Calculated properties

CaF2-type CoSi2 was studied in GFN1-xTB (tight binding), where its bulk modulus B equals 173 GPa. In the lab, CoSi2 (Fm-3m) shows a bulk modulus of 158 GPa (298 K, 660 Å film on Si(100), from fitted C11 and C12, Brillouin scattering).

Within MACE-MPA-0 (machine-learned potential), LaScO3 [C2/m, #12] is found to have a bulk modulus B of 109 GPa.

Within PET-OMat-S (machine-learned potential), TiWGe [P-62m] is found to have a bulk modulus B of 185 GPa.

Pt2Ni3Cu5 [C2/m, #12] was studied in PET-OMat-S (machine-learned potential), where its bulk modulus B equals 184 GPa.

In2AlSb3 [P3m1, #156] was studied in revPBE+D3(BJ), where its bulk modulus B equals 48 GPa.

Within SevenNet-0 (machine-learned potential), NiRu2 [P-3m1, #164] is found to have a bulk modulus B of 290 GPa.

layered hexagonal AlN (10 GPa) was studied in MACE-MPA-0+D3(BJ) (machine-learned potential), where its bulk modulus B equals 270 GPa. Experimentally, AlN (wurtzite, P63mc) at ambient pressure has a bulk modulus of 207.9 GPa.

Sn [Fd-3m, #227] (8 GPa) was studied in PBE, where its bulk modulus B equals 72 GPa. Experiment gives Sn (diamond cubic (alpha), Fd-3m) at ambient pressure a bulk modulus of 43 GPa.

Ga2PAs [P-4m2, #115] was studied in PBE+D4, where its bulk modulus B equals 78 GPa.

cubic perovskite NdNiO3 was studied in PET-OMat-S (machine-learned potential) (remark: not the ground state), where its bulk modulus B equals 163 GPa.

Within MACE-MPA-0+D3(BJ) (machine-learned potential), MoSSe [P6_3mc, #186] is found to have a bulk modulus B of 71 GPa.

La2YAlO6 [R-3, #148] was studied in SevenNet-0+D3(BJ) (machine-learned potential), where its bulk modulus B equals 141 GPa.

Within PET-OMat-S (machine-learned potential), Li2IrMoO6 [R-3, #148] is found to have a bulk modulus B of 154 GPa.

Within PBEsol, fcc Ni is found to have a bulk modulus B of 227 GPa. Experiment gives Ni (Fm-3m) a bulk modulus of 183 GPa (isothermal).

Within PBEsol, LiAgIn2S4 [I-4, #82] (lattice parameters set to LiAgIn2Se4 values) is found to have a bulk modulus B of 24 GPa.

Within SevenNet-0+D3(BJ) (machine-learned potential), Sc2Sb2Se3Te3 [Cm, #8] is found to have a bulk modulus B of 39 GPa.